* omeiite (OsAs2) [Pnnm]: DFT-PBE (remark: doubtful) average ε_∞ 20.87
* Co [Fm-3m], +2.4% biaxial strain in the (001) plane, other dimensions held: DFT-r2SCAN net spin moment 1.87 μ_B/atom [experiment: unstrained Co (fcc, Fm-3m): saturation moment per atom 1.7 μB (bulk phase value)]
* Y2O3 [P21/m], +1.5% biaxial strain in the (010) plane, other dimensions held: DFT-PBE hole effective mass m_h* harmonically averaged over directions 1.224 m_0
* rock-salt SnSe [Fm-3m]: r2SCAN+SOC average volume per atom 27.0 Å^3/atom [experiment: volume 27.27 Å³/atom (diffraction)]
* cubic AgCuAl2 [Fm-3m]: DFT-PBE density of electronic states g(E) within roughly 0.2 eV on either side of the Fermi level 0.416 states/eV per atom, Fermi-surface average of v_F 9.175 10⁵ m/s, Drude plasma energy ħω_p averaged over directions 8.020 eV, direction-averaged resistivity scaling figure of merit (ρ_0λ) 7.787 10⁻¹⁶ Ω m²
* trigonal Ga5AlSb6 [P3m1], -1.5% (11-20) biaxial strain: DFT-r2SCAN strain energy 5.334 meV/atom, average in-plane stress (tensile positive) -1.883 GPa
* vacancy-ordered double perovskite Rb2SnBr6 [Fm-3m], +1% (110) biaxial strain: DFT-PBEsol (remark: doubtful) hole effective mass m_h* harmonically averaged over directions 1.321 m_0
* Heusler TiCo2Sn [Fm-3m]: DFT-r2SCAN highest spin moment of any atom 1.255 μB, polycrystalline Poisson's ratio ν (Hill average) 0.273, longitudinal sound velocity v_l (polycrystalline) 5.878 km/s, polycrystalline transverse sound velocity 3.284 km/s, Debye temperature from elastic constants 452.8 K [experiment: ordered moment 1.03 μB (for Co, Moment per Co)]
* monoclinic MoReS4 [Pm], uniaxial strain ∥ [100]: +0.5%: DFT-r2SCAN density of electronic states g(E) within roughly 0.2 eV on either side of the Fermi level 0.498 states/eV per atom
* SnSiO4 [P21], +2% biaxial strain in the (001) plane: DFT-PBE (remark: doubtful) hole effective mass m_h* harmonically averaged over directions 4.124 m_0
* monoclinic Mo4SSeTe6 [Pm], uniaxial strain ∥ [010]: -1%: PBE+D3(BJ) effective mass of electrons 0.51 m_0
* monoclinic WMoS3Te [P21/m]: vdW-DF-C09 (remark: doubtful) effective mass of electrons 0.66 m_0